- As2O3 in R3m, -3% uniaxial strain along [1-100]: HSE06+D3 cell length a 5.198 Å, volumetric mass density 3.594 g/cm³, average nearest-neighbor distance ⟨d$_{NN}$⟩ 1.785 Å, minimum first-shell coordination distance d$_{min}$ of As 1.780 Å, longest As–neighbour distance in the first coordination sphere 1.794 Å, average strain perpendicular to the loading direction 1.024 %; vs experiment: unstrained As2O3 (arsenolite, Fd-3m): density = 3.87 g/cm³ (298 K, X-ray density)
- Ir$_{3}$Pt$_{4}$W in I4/mmm: DFT-HSE06 (remark: doubtful: it includes the strain energy of another functional's geometry) formation energy per atom -0.06 eV per atom
- CaP$_{2}$S$_{4}$ in I4/m: DFT-PBEsol (remark: without LO-TO splitting) top zone-centre optical mode 291 cm⁻¹
- ZrSSe in P6$_{3}$mc: DFT-HSE06 theoretical VBM–CBM gap 1.42 eV; vs experiment: ZrSSe (alloy, P-3m1): band gap = 1.32 eV (optical absorption)
- scheelite-type lutetium orthovanadate in I4$_{1}$/a, under biaxial strain of +1.6% in the (001) plane: mTASK (remark: doubtful) orientationally averaged effective hole mass (harmonic average) 2.656 m0
- Ag$_{2}$UBa$_{2}$S$_{5}$ in C2/m: DFT-r2SCAN (remark: doubtful) orientationally averaged effective hole mass (harmonic average) 1.833 m0
- sodium gallate (NaGaO$_{2}$) in R$\bar{3}$m, at the lattice parameters of AgGaO$_{2}$: DFT-r2SCAN (remark: doubtful) orientationally averaged effective hole mass (harmonic average) 1.267 m0
- ordered Ba$_{0.75}$Ca$_{0.25}$S in P4/mmm: DFT-r2SCAN electron effective mass m* 0.46 m0